First-principles data

* KBiRu2O6 (space group P4/mmm): DFT (PBEsol) mean atomic volume 11.9 Å^3/atom
* Cd3HgZn4Se8 (space group R3m), at 6 gigapascals: SevenNet-0 (machine-learned potential) mean atomic volume 24.3 Å^3/atom
* LaCsSeTe (space group R3m): PET-OMat-S (machine-learned potential) mean atomic volume 40.3 Å^3/atom
* MgCd2Zn2O5 (space group I-4m2), -0.8% equibiaxial strain in (001): DFT (r2SCAN) mean atomic volume 13.5 Å^3/atom
* PdNi6 (space group C2/m): PET-OMat-S (machine-learned potential) mean atomic volume 11.5 Å^3/atom
* ordered GaP0.6As0.4 (space group C2), -3% equibiaxial strain in (010): CHGNet 0.3.0 (machine-learned potential) mean atomic volume 21.5 Å^3/atom
* C9H8ClNO3 (space group P-1), at 3 GPa: PET-MAD-S 1.6+D3(BJ) (machine-learned potential) mean atomic volume 8.9 Å^3/atom [lab value: C9H8ClNO3 (P-1) at ambient pressure: volume = 10.76 Å³/atom (120 K, diffraction)]
* Ge2ZnS2Te (space group P-3m1): DFT (r2SCAN) mean atomic volume 20.7 Å^3/atom